First-principles data

RPBE predicts that the (191) surface of Hf2Ru5Ga2 (Cmcm) has a DFT-RPBE adsorption energy E_ads of N of -0.89 eV. HSE06 gives γ-magnesium orthogermanate a calculated lowest direct bandgap of 5.25 eV, a density of 4.39 g/cm³ and a signed distance to the hull of all other phases (positive above) of -14 meV per atom. When it is measured, the density is 4.389 g/cm³ (spinel, single crystal, 298 K). When Mg2GeO4 (spinel, Fd-3m) is measured, the optical gap is 5.1 eV (film, spectroscopic ellipsometry). r2SCAN+rVV10 gives BaLa6ThAs7S (#123) a cell volume per atom of 29.4 Å^3/atom. r2SCAN+rVV10 gives CdIn2GeN4 (#121) a cell volume per atom of 14.2 Å^3/atom. r2SCAN+U predicts that Mg3Co2Mn2O8 (#12) has a calculated E_gap of 0.91 eV. r²SCAN predicts that CaPt2Al2 (I4/mmm) has a formation energy from the elements of -1.11 eV/atom. r²SCAN predicts that a (1 1 0)-oriented Mg2Ti3O8 surface (#212) has a surface energy per unit area of 0.94 J m-2. the study of doping limits (r2SCAN+rVV10, against HSE06's band edges) gives Mg4SbTe2Br (#121) a Fermi-level limit for hole doping, measured upward from the top of the valence band of 1.11 eV, an n-type doping limit below the conduction band minimum of 0.84 eV and a lower of the n-type and p-type doping limits of 0.84 eV. r²SCAN predicts that a (1 1 -1)-oriented LiCaLaWO6 surface (#4) has a surface energy per unit area of 0.93 J m-2. HSE06 predicts that CaCdO2 (#227) has a magnetization M of 0.00 μ_B/atom. the study of a defect (r2SCAN+rVV10, against HSE06's band edges) predicts that interstitial H in LaBiOSe2 (P4/nmm) has an energy of formation of the defect with the Fermi energy at the gap centre, in the growth limit that favours it of 0.46 eV. r²SCAN predicts that CsCaDySe3 (#14) has a formation energy from the elements of -2.09 eV/atom. r²SCAN gives a neutral Cu vacancy defect in Cu6HfWTe4Se4 (#216) a net magnetic moment of the vacancy supercell relative to the pristine supercell of 0.00 Bohr magnetons. r²SCAN predicts that LiZr3Ga2N (#227) has a cell volume per atom of 16.1 Å^3/atom. r2SCAN+rVV10 gives scheelite-type CaZnF4 a cell volume per atom of 12.4 Å^3/atom. In experiments on it, the volume is 13.00 Å³/atom (diffraction). r²SCAN predicts that Pt4Zn3Ge4 (#166) has a density of 11.28 g/cm³, a signed distance to the hull of all other phases (positive above) of 31 meV per atom, an E_coh of 4.27 eV/atom and a N(EF) of 0.33 per eV per atom.